DFT (PBEsol) predicts that HfSiC2 (P3m1) (-1.6% biaxial strain in the (0001) plane) has an elastic modulus C$_{33}$ of 274.1 GPa, an elastic modulus C$_{44}$ of 27.62 GPa, an energy relative to the unstrained structure of 5.496 meV atom⁻¹, a mean in-plane stress σ$_∥$ (positive = tensile) of -4.127 GPa, an isotropic Poisson ratio (VRH) of 0.362 and a polycrystalline longitudinal elastic wave velocity v$_l$ of 5.848 km/s.
DFT (PBE) predicts that rock-salt RbBr (Fm$\bar{3}$m) has a V/N of 43.2 Å3/atom. Experiment gives RbBr (Fm-3m) a volume of 40.65 Å³/atom (diffraction).